Compound, Symmetry, System, Method, Remark, Result, expt.
demicheleite-(Br) (BiSBr), -, (010)-plane biaxial strain: +3.6%, HSE06@PBE, -, "calculated direct gap Eg,dir 2.888 eV", "BiSBr (Pnma): smallest direct gap = 2.03 eV (film, photothermal deflection spectroscopy)"
Cs2SrSnGeTe4, Cm, on the lattice of Cs2SrSnGeSe4, r2SCAN, -, me* 0.32 m0, -
Y2GdScS6, C2/m, -, r2SCAN, -, hole effective mass mh* harmonically averaged over directions 0.763 m0; maximum local spin moment 6.763 Bohr magnetons, -
orthorhombic antiperovskite Ca3SiO, Pnma, P = 3 GPa, evGW0@r2SCAN, -, "calculated direct gap Eg,dir 0.812 eV", "Ca3SiO (Pnma) at ambient pressure: band gap = 0.87 eV (powder, diffuse reflectance)"
AsNi2GaO6, R3, constrained to the SbNi2GaO6 lattice, r2SCAN, -, bulk modulus B0 124 GPa, -
AgAu3O4, P-1, P-1 order with 57% unlike pairs, r2SCAN, -, unit cell dimension a 6.619 Å; lattice parameter b 6.659 Å; c-axis lattice parameter 6.768 Å; calculated density 10.20 g/cm³; mean nearest-neighbour (NN) spacing 2.013 Å, -
NbVBr6, Fm-3m, -, SCAN, -, total magnetic moment per atom 0.2 μB per atom, -
ordered Zr0.2Ti0.8Se2, P-3m1, P = 2 GPa, GFN1-xTB (tight binding), doubtful: it relaxed to a cell whose proportions differ from the given one's by over 8%, mean density of states in a window of roughly ±0.4 eV centred on EF 1.720 states/eV per atom, -
Pt3SSe5, P31m, +0.5% uniaxial deformation along [11-20], vdW-DF3-opt1, -, E_strain 0.127 meV/atom; tension-positive uniaxial stress 0.570 GPa, -
Ca3CuN2O, P4/mmm, +2% uniaxial deformation along [001], HSE06, -, mean density of states in a window of roughly ±0.2 eV centred on EF 0.383 states/eV per atom; E_strain 3.648 meV/atom; tension-positive uniaxial stress 3.769 GPa, -
Cu2CdGeTe4, I-4, (001)-plane biaxial strain: -1.5%, PBEsol, -, E_strain 2.647 meV/atom; ⟨σ∥⟩ (tension positive) -0.924 GPa, -
CaCoGe, Pnma, P = 6 GPa, HISS, -, calculated electronic band gap 0.0 eV, -